HSE06 run on lead hafnate (PbHfO₃) (R-3) (remark: doubtful: it relaxed to a cell whose proportions differ from the given one's by over 8%) finished: computed minimum direct band gap = 4.845 eV; vs expt.: PbHfO3 (perovskite, Pbam): band gap = 3.4 eV (optical measurement)
PBEsol run on A-type yttrium oxide (P-3m1), (0001) plane strained biaxially by +0.8% finished: computed minimum direct band gap = 4.516 eV; vs expt.: unstrained Y2O3 (Ia-3): band gap = 5.6 eV (approximate value)